Computed values

- CuAl2 [I4/mmm], +2.4% biaxial strain in the (001) plane: DFT-PBEsol mean atomic volume 15 Å³/atom; vs experiment: unstrained CuAl2 (I4/mcm): volume 14.96 Å³/atom (diffraction)
- FePtNi3 [#107], ε_biax = +1% in the (001) plane: EAM (force field) mean atomic volume 12 Å³/atom